DFT results

rhombohedral Pb2SSe (space group R-3m) | HSE06 hybrid DFT | calculated min. direct gap: 0.718 eV; vs expt.: PbS0.5Se0.5 (alloy, Fm-3m): band gap 0.33 eV (300 K)
antifluorite Li2Te (space group Fm-3m), at 0.5 GPa | DFT (PBE) | orientationally averaged effective hole mass (harmonic average): 0.463 m_0
hexagonal SnMoS4 (space group P-6m2), +0.75% equibiaxial strain in (0001) | PBE+D3(BJ) | mean atomic volume: 20 Å³ per atom
ZrHfO4 (space group P-4m2), on the lattice of ZrTiO4 | DFT (PBE) (remark: doubtful) | orientationally averaged effective hole mass (harmonic average): 1.216 m_0
trigonal MnNiBi2 (space group P-3m1) | r2SCAN meta-GGA | mean density of states in a window of roughly ±0.2 eV centred on EF: 0.517 states/eV per atom | spin polarization around the Fermi energy: -29.47 % | largest atomic spin magnetic moment: 4.023 μ_B
BaSrHf2O6 (space group Fm-3m) | MS2 | calculated Eg: 3.9 eV
trigonal In2GaNSb2 (space group P3m1) | DFT (PBE) | minimum optical phonon frequency ω_min at the Γ point (imaginary modes negative): 43.88 1/cm
SnGeTe2, sheet | HSEsol (remark: doubtful) | ionization potential (IP): 4.8 eV
ZrMoN2 (space group P3m1), on the lattice of TiMoN2 | PW91 | calculated Eg: 0.0 eV
orthorhombic Fe4Ni (space group Fmmm), +1% equibiaxial strain in (001) | MACE-MPA-0 (machine-learned potential) | mean atomic volume: 12 Å³ per atom
tetragonal ZnSnO2 (space group P4mm) | rev-vdW-DF2 | elastic tensor component C11: 92.08 GPa | elastic tensor component C12: 84.68 GPa | elastic tensor component C13: 7.75 GPa | elastic tensor component C33: 17.11 GPa | elastic tensor component C44: -4.74 GPa
cubic Ti3Ag (space group Pm-3m) | DFT (PBE) | bulk elastic modulus: 115 GPa
VMoS2Te2 (space group P3m1) | DFT-LDA | magnetic moment per atom: 0.1 Bohr magnetons per atom
tetragonal Mn2Co2N (space group P4/mmm), +2% equibiaxial strain in (110) | DFT (PBEsol) | magnetic moment per atom: 1.3 Bohr magnetons per atom
orthorhombic Ta2O5 (space group Pmm2), uniaxial [010] strain of +1.6%, laterally clamped | DFT (PBE) | avg. NN distance rNN: 1.951 Å | minimum first-shell distance around O: 1.924 Å | longest O–X distance (X = first-shell neighbor): 2.178 Å
MgHgS2 (space group R3m) | PET-OMAD-S (machine-learned potential) | modulus of rigidity (Hill average): 15.23 GPa | E_VRH: 41.96 GPa | elastic tensor component C11: 83.85 GPa | elastic tensor component C12: 48.38 GPa | elastic tensor component C13: 41.32 GPa | elastic tensor component C33: 83.09 GPa
C, 2D sheet | DFT (PBEsol) | lattice parameter a: 2.458 Å | avg. NN distance rNN: 1.419 Å | thickness between the outermost atoms: 0.000 Å
hexagonal WMoSe2Te2 (space group P-6m2), +0.5% equibiaxial strain in (0001) | r2SCAN+D3(BJ) | lattice parameter a: 3.433 Å | lattice constant c: 13.53 Å | D_calc: 8.335 g cm⁻³ | avg. NN distance rNN: 2.631 Å | minimum first-shell distance around W: 2.705 Å | longest W–X distance (X = first-shell neighbor): 2.705 Å
orthorhombic TaAg (space group Cmmm), lattice fixed to that of WAg | r2SCAN meta-GGA | avg. NN distance rNN: 2.686 Å | ⟨dNN⟩ (Ta site, 14-fold coordination): 2.976 Å
cubic LiLaHfTiO6 (space group F-43m), 2.5 GPa | DFT (PBEsol) (remark: doubtful) | orientationally averaged effective hole mass (harmonic average): 1.399 m_0
NaGaH4 (space group P42/nmc) | mBJ | orientationally averaged effective hole mass (harmonic average): 1.253 m_0
tetragonal CuLaMo2O8 (space group I-4), 4 GPa | PBEsol+U | calculated min. direct gap: 1.561 eV
rock-salt InN | DFT (PBE) | mean atomic volume: 13 Å³ per atom; vs expt.: InN (P63mc): volume 15.39 Å³/atom (diffraction)
trigonal Zr2MoN3 (space group P-3m1), lattice fixed to that of Ti2MoN3 | DFT (PBEsol) | mean density of states in a window of roughly ±0.2 eV centred on EF: 0.365 states/eV per atom